PBEsol predicts that B19 TiPt has a calculated band gap Eg of 0.00 eV.
HSE06 gives Ba₂LaNbO₆ (C2/m, No. 12) a calculated band gap Eg of 4.58 eV.
PBEsol gives CaMg₇O₈ (P3m1, No. 156) a formation energy of -2.66 eV/atom.
LDA gives CsO₄I (I4₁/amd, No. 141) an electron effective mass of 0.43 m_0.
HSE06+D3 predicts that SbSeCl (C2/m, No. 12) (ε_biax = +3% in the (100) plane) has a longest Se bond length in the first coordination shell of 2.789 angstrom.
r2SCAN gives ilmenite-type zinc metastannate (R3̄, No. 148) an average high-frequency dielectric constant of 4.254, a directionally averaged long-wavelength refractive index of 2.063 and a birefringence (ne − no) of -0.071.
PET-OMat-S+D3(BJ) (machine-learned potential) gives LiI (lithium iodide) (P3̄m1, No. 164) (remark: without LO-TO splitting) a top zone-centre optical mode of 309 1/cm. When LiI (Fm-3m) is measured, the highest zone-centre phonon is 144 cm⁻¹ (film, far-infrared transmission).
PBEsol predicts that BaSr₂CaPt (P4/mmm, No. 123) has a transverse wave speed cT in a polycrystalline solid of 1.728 km s⁻¹ and a θD from the mean sound velocity of 166.3 K.
r2SCAN predicts that BaRu (P6₃/mmc, No. 194) has a formation energy of 0.37 eV/atom.
r2SCAN gives Y₃LuB₄ (Cm, No. 8) (ε_biax = -0.8% in the (001) plane) an average volume per atom of 17.8 Å^3/atom.
PBEsol predicts that PdCoO₂ delafossite (+1.6% biaxial strain in (101̄0), no Poisson relaxation) (remark: without LO-TO splitting) has a top zone-centre optical mode of 642 1/cm. Experimentally, unstrained PdCoO2 (delafossite, R-3m) has a highest zone-centre phonon of 730 cm⁻¹ (single crystal).
PBEsol gives CsAgI₂ (P4/nmm, No. 129) a harmonic mean of the directional hole effective masses of 0.590 m_0, an elastic stiffness c11 of 20.40 GPa, an elastic stiffness c12 of 20.91 GPa, an elastic stiffness c13 of 6.76 GPa and an elastic stiffness c33 of 27.49 GPa.
DD-RSH-CAM predicts that zinc-blende aluminum nitride (uniaxial strain ε = +3% along [001]) has a calculated band gap Eg of 5.32 eV. In experiments on unstrained AlN (zincblende, F-43m), the band gap is 5.4 eV (298 K).
PBEsol gives Ba₃SrLi₃AgAs₄ (Cm, No. 8) a harmonic mean of the directional hole effective masses of 0.230 m_0, a modulus of rigidity (Hill average) of 30.58 GPa, a Young's modulus (Voigt–Reuss–Hill average) of 74.10 GPa, a highest Gamma-point phonon wavenumber of the calculated cell of 373.4 1/cm, a mixing energy relative to Ba₄Li₃AgAs₄ and Sr₄Li₃AgAs₄ in the Imm2 structure of 4.208 meV per atom and an isotropic Poisson ratio (VRH) of 0.212.
HSE06 predicts that KAgZn₃S₂O₂ (Cm, No. 8) has a highest Gamma-point phonon wavenumber of the calculated cell of 559.8 1/cm.
MACE-MPA-0 (machine-learned potential) gives ScGa2AlN4 (P2/m) (remark: without LO-TO splitting) a top zone-centre optical mode of 653 1/cm.
PBEsol predicts that CaCo3SnGe (P-6m2) (on the lattice of CaRh3SnGe) (remark: doubtful) has a magnetic moment per atom of 0.09 μ_B/atom.
MACE-MPA-0 (machine-learned potential) predicts that WVN (P3m1, No. 156) has a frequency of the lowest Γ-point optical mode (negative values denote imaginary frequencies) of 89.91 1/cm.
PET-OMat-S (machine-learned potential) gives Sc₄HfTiIn₆ (I4/mmm, No. 139) a frequency of the lowest Γ-point optical mode (negative values denote imaginary frequencies) of 62.79 1/cm.
SG4 gives wurtzite beryllium oxide (P6₃mc, No. 186) a frequency of the lowest Γ-point optical mode (negative values denote imaginary frequencies) of 322.8 1/cm, an average high-frequency dielectric constant of 3.139, a directionally averaged long-wavelength refractive index of 1.772 and a birefringence (ne − no) of 0.019. Experiment gives it an electronic permittivity of 3 (alpha, 300 K, approximate), a refractive index of 1.719 (bromellite (wurtzite type), at 589 nm) and a size of the birefringence of 0.015 (bromellite, at 589 nm).
r2SCAN gives Sc₂NiSb (Amm2, No. 38) (remark: without LO-TO splitting) a top zone-centre optical mode of 243 1/cm.
PET-OMat-S (machine-learned potential) gives HfCuZn₂ (F4̄3m, No. 216) a K0 of 113 GPa.
r2SCAN predicts that Bi₂O₂S (bismuth oxysulfide) (Pnnm, No. 58) (uniaxial strain ε = +0.5% along [001]) has a calculated band gap Eg of 1.23 eV.
MACE-MPA-0 (machine-learned potential) gives CaRhCoP₂ (I4̄m2, No. 119) an elastic stiffness c44 of 58.28 GPa, an isotropic Poisson ratio (VRH) of 0.262, a longitudinal sound velocity vl (polycrystalline) of 5.646 km s⁻¹, a transverse wave speed cT in a polycrystalline solid of 3.208 km s⁻¹ and a θD from the mean sound velocity of 431.6 K.